At the HSE06 hybrid DFT level, Pb3Lu6O2 (I4/mmm, tetragonal) shows a density of states within about 0.4 eV of the Fermi level of 0.399 states/eV per atom.

According to DFT (PBEsol), Al2TiSr3O9 (P-3m1, trigonal) (-1% (0001) biaxial strain) has a density of states within about 0.4 eV of the Fermi level of 0.556 states/eV per atom, an energy relative to the unstrained cell of 2.349 meV/atom and a mean in-plane stress, positive in tension of -3.452 GPa.

According to rVV10, WTiMo2Te8 (Pmm2) has a density of states within about 0.4 eV of the Fermi level of 0.494 states/eV per atom.

At the optB86b-vdW level, Pt4ZnGa3Ge4 (P-43m) shows a density of states within about 0.4 eV of the Fermi level of 0.324 states/eV per atom.

At the HSE12 level, Ta6CN5 (P-31m) shows a density of states within about 0.4 eV of the Fermi level of 0.198 states/eV per atom.

According to HSE06 hybrid DFT, MoTa4NbC6 (P3m1) has a density of states within about 0.4 eV of the Fermi level of 0.303 states/eV per atom.

At the PBEsol+SOC level, ordered Mo0.5W0.5Au5 (C2/m, monoclinic) shows a density of states within about 0.4 eV of the Fermi level of 0.807 states/eV per atom, a largest spin moment on one atom of 1.570 μB and a largest orbital moment on one atom, in size of 0.034 μB.

At the HSE06 hybrid DFT level, Al5In2N4As3 (R3m, rhombohedral) shows a density of states within about 0.4 eV of the Fermi level of 0.158 states/eV per atom.

According to HSE06 hybrid DFT, NdMg3 (Fm-3m, cubic) (remark: doubtful: the run may have ended in a false, metastable or unconverged electronic or spin state) has a density of states within about 0.4 eV of the Fermi level of 1.390 states/eV per atom, a spin polarisation near the Fermi level of 56.20 % and a largest spin moment on one atom of 3.727 μB. As measured, it has an ordered moment of 1.3 μB (DO3, for Nd, 2 K, neutron diffraction).

According to r2SCAN meta-GGA, Mo has a density of states within about 0.4 eV of the Fermi level of 0.613 states/eV per atom, a Drude plasma energy (mean over directions) of 8.665 eV and a resistivity times mean free path, ρλ (mean over directions) of 6.248 10⁻¹⁶ Ω m². Experimentally, Mo (Im-3m) has a plasma energy of 7.46 eV (Drude fit by eye to infrared optical constants). Experimentally, Mo (Im-3m) has a product of resistivity and mean free path of 7.7 10⁻¹⁶ Ω m² (film, 295 K, by Fuchs' model, Fuchs-Sondheimer fit of resistivity against thickness).

At the DFT (PBEsol) level, Nb2La5O12 (C2/m, monoclinic) (remark: doubtful: a missing or small moment may come from starting with too little spin, or none) shows a density of states within about 0.4 eV of the Fermi level of 0.106 states/eV per atom.

According to r2SCAN meta-GGA, CuAl2-type Zr2Fe has a density of states within about 0.4 eV of the Fermi level of 0.969 states/eV per atom and a highest zone-centre vibration of the computed cell of 252.7 cm⁻¹.

According to HSE06+D3(BJ), ReNb2ZrS8 (P3m1, trigonal) (+1.6% biaxial strain in (0001), no Poisson relaxation) has a density of states within about 0.4 eV of the Fermi level of 0.305 states/eV per atom, a spin polarisation near the Fermi level of -34.86 %, a largest spin moment on one atom of 0.538 μB, an energy relative to the unstrained cell of 7.730 meV/atom and a mean in-plane stress, positive in tension of 4.060 GPa.

According to r²SCAN+SOC, ordered CoNiAs0.25P0.75 (I4mm, tetragonal) (under 10 GPa pressure) has a density of states within about 0.4 eV of the Fermi level of 0.326 states/eV per atom.

According to TPSS, InPt5 (C2/m, monoclinic) has a density of states within about 0.4 eV of the Fermi level of 0.903 states/eV per atom.

According to rSCAN, D022 Al3Ti has a density of states within about 0.4 eV of the Fermi level of 0.430 states/eV per atom.

At the HSE06 hybrid DFT level, ordered CeMnSi0.25Ge0.75 (I4mm, tetragonal) (under 15 GPa pressure) shows a density of states within about 0.4 eV of the Fermi level of 0.667 states/eV per atom.

At the DFT-LDA level, Ga4Mn (Im-3m, cubic) (+2% (111) biaxial strain) shows a density of states within about 0.4 eV of the Fermi level of 0.367 states/eV per atom and a largest spin moment on one atom of 1.484 μB. Experimentally, Ga4Mn (Im-3m) has an ordered moment of 0.8 μB (for Mn, at 1.5 K, by neutron powder diffraction, on a polycrystal).

At the DFT (PBEsol) level, WMo2Mn (Imm2) shows a density of states within about 0.4 eV of the Fermi level of 1.069 states/eV per atom and a highest zone-centre vibration of the computed cell of 259.9 cm⁻¹.

According to BLYP, FeMn3Al2 (P4/mmm) has a density of states within about 0.4 eV of the Fermi level of 1.046 states/eV per atom, a spin polarisation near the Fermi level of 0.18 % and a largest spin moment on one atom of 2.532 μB.

At the WC level, Cr2Ru5Ir (I4/mmm) (remark: not the ground state; doubtful) shows a density of states within about 0.4 eV of the Fermi level of 1.131 states/eV per atom.

At the DFT (PBEsol) level, AlGa4BN2As4 (Cm, monoclinic) shows a density of states within about 0.4 eV of the Fermi level of 0.091 states/eV per atom, a shear modulus (Hill average) of 47.67 GPa, a Young's modulus (Hill average) of 122.3 GPa, a highest zone-centre vibration of the computed cell of 616.3 cm⁻¹, an energy of mixing from Ga2AlNAs2 and Ga2BNAs2 in the P3m1 structure of 18.04 meV/atom and a Poisson's ratio (Hill average) of 0.283.

At the optB88-vdW level, ordered Sc3Ta0.5Nb0.5O (Fm-3m, cubic) shows a density of states within about 0.4 eV of the Fermi level of 1.091 states/eV per atom and a highest zone-centre vibration of the computed cell of 411.8 cm⁻¹.

According to HSE06 hybrid DFT, Ba2Rh4Ga2AsP (Amm2) has a density of states within about 0.4 eV of the Fermi level of 0.217 states/eV per atom, a shear modulus (Hill average) of 46.57 GPa, a Young's modulus (Hill average) of 114.3 GPa, a highest zone-centre vibration of the computed cell of 367.5 cm⁻¹, a Poisson's ratio (Hill average) of 0.227 and a longitudinal speed of sound in a polycrystal of 4.215 km/s.

According to HSE06 hybrid DFT, Y2O (Fddd, orthorhombic) has a density of states within about 0.4 eV of the Fermi level of 0.455 states/eV per atom.

At the rVV10 level, PbSnGe2Te6 (P312, trigonal) shows a density of states within about 0.4 eV of the Fermi level of 0.469 states/eV per atom, a shear modulus (Hill average) of 5.77 GPa, a Young's modulus (Hill average) of 16.17 GPa, a highest zone-centre vibration of the computed cell of 244.5 cm⁻¹ and a Poisson's ratio (Hill average) of 0.401.

According to HSE06 hybrid DFT, MgNi3C (Pm-3m, cubic) (remark: doubtful: the cells may be in different spin or electronic states, so their differences needn't come from the stated change) has a density of states within about 0.4 eV of the Fermi level of 0.573 states/eV per atom.

According to r2SCAN meta-GGA, Hg3Mg3S4Se2 (P4mm, tetragonal) has a density of states within about 0.4 eV of the Fermi level of 0.202 states/eV per atom.

At the r2SCAN meta-GGA level, AuPt4 (C2/m, monoclinic) shows a density of states within about 0.4 eV of the Fermi level of 1.204 states/eV per atom and a highest zone-centre vibration of the computed cell of 186.1 cm⁻¹.

At the optB88-vdW level, Cu4NiTa (F-43m, cubic) shows a density of states within about 0.4 eV of the Fermi level of 0.496 states/eV per atom.

At the DFT-LDA level, SnGe5P6 (Cm, monoclinic) (under 1.5 GPa pressure) shows a density of states within about 0.4 eV of the Fermi level of 0.091 states/eV per atom.

At the r2SCAN meta-GGA level, Ti5ZrN6 (P4/mmm, tetragonal) shows a density of states within about 0.4 eV of the Fermi level of 0.402 states/eV per atom.